First-principles data

Task: estimate the DFT-PBE result for Ti5Sn3 (P63/mcm) (-1.2% biaxial strain in the (0001) plane).
Answer: average volume per atom 19 Å^3/atom
In the lab, unstrained Ti5Sn3 (P63/mcm) shows a volume of 19.13 Å³/atom (diffraction).